First-principles data

According to DFT (PBEsol), a (110)-oriented monoclinic scandium orthoniobate surface in C2/m, monoclinic (7.4 Å film) has an ionization potential of 7.1 eV.
According to r2SCAN meta-GGA, a (11-20)-oriented trigonal ordered Rb0.5Na0.5PbAs surface in P3m1, trigonal (10.7 Å film) has an electron affinity of 3.0 eV.
According to DFT-LDA, cubic WCrFeAl in F-43m, cubic has a density of states within about 0.4 eV of the Fermi level of 1.069 states/eV per atom, a spin polarisation near the Fermi level of -28.65 % and a largest spin moment on one atom of 0.543 μB.
At the DFT (PBEsol) level, Ga incorporated on the Au sublattice in rhombohedral Ba3Au2In7 in R-3m, rhombohedral (16.7% Ga) shows a density of states within about 0.4 eV of the Fermi level of 0.460 states/eV per atom.
According to optPBE-vdW, tetragonal ordered Ba0.5Sr0.5AuAs in I-4m2, tetragonal has a density of states within about 0.4 eV of the Fermi level of 0.250 states/eV per atom.
At the AM05 level, Ti incorporated on the Ga sublattice in tetragonal gallium sesquitelluride in I4_1md, tetragonal (1 in 12) (remark: doubtful: it includes the strain energy of another functional's geometry) shows a substitution energy of 0.1 eV.
According to PET-OMat-S (machine-learned potential), the (010) surface of TiCoP in Pnma (7.0 Å film) has a surface energy of 2.4 J/m².
At the DFT (PBEsol) level, Al substituting for As in La4BiAs2 in P21/m (1 in 8) shows a substitution energy of 3.4 eV.
According to DFT (PBEsol), a slab model of the (110) surface of GdHg (about 13 Å thick) has a net magnetic moment of 3.7 μB per atom.
At the r2SCAN+SOC level, a neutral Zn vacancy defect (site 2 of 4) in triclinic Zn7Ga3 in P-1, triclinic (30-atom cell, Zn-rich) (remark: doubtful: it includes the strain energy of another functional's geometry) shows a formation energy of 0.1 eV.
According to DD-r2SCANH, Nb incorporated on the Sn sublattice in ilmenite-type calcium metastannate (1 in 8) has a calculated widest gap near the Fermi level of 3.842 eV, a calculated gap between filled and empty levels of 2.357 eV, a net spin moment of the cell of 1 μB and a largest spin moment on one atom of 0.556 μB. In experiments on undoped CaSnO3 (R-3), the band gap is 4.4 eV (powder, optical absorption).
According to mBEEF, a (11-20)-oriented trigonal RbCrSe2 surface in P-3m1, trigonal (3.8 Å film) (remark: doubtful: it includes the strain energy of another functional's geometry) has a surface energy of 0.3 J/m².
At the TASK level, Li incorporated on the Zn sublattice (4-fold site) in orthorhombic dizinc titanate in Imma, orthorhombic (1 in 8) shows a largest spin moment on one atom of 0.171 μB.
According to LAK, hexagonal titanium monosulphide in P6_3/mmc, hexagonal has a density of states within about 0.4 eV of the Fermi level of 0.604 states/eV per atom.
At the r2SCAN meta-GGA level, a neutral O vacancy defect in tetragonal La2Sc2In2O in I4/mmm, tetragonal (35-atom cell, from the pure elements) shows a formation energy of 6.7 eV.
According to r2SCAN meta-GGA, the (110) surface of Rb2Te5 in C2/m (13.5 Å film) has a surface energy of 0.1 J/m².